When β-GaAlO3 (space group C2/m) is calculated with LDA, the theoretical direct gap E$_g$,dir is 3.001 eV. Measurements on GaAlO3 (alloy, R-3c) find a band gap of 6.45 eV (film, XPS energy-loss onset).

We ran GW (G0W0@LDA) on tetragonal PbTiO3 (space group P4mm) (+1.5% uniaxial strain along [110]) and found that its theoretical direct gap E$_g$,dir is 4.467 eV.

When ordered Na$_{0.8}$Li$_{0.2}$Br (space group I4/mmm, No. 139) is calculated with LDA (VWN), the theoretical direct gap E$_g$,dir is 3.719 eV.

When La$_4$PdZnO$_8$ (space group C2/m, No. 12) is calculated with HSE06, the theoretical direct gap E$_g$,dir is 2.986 eV.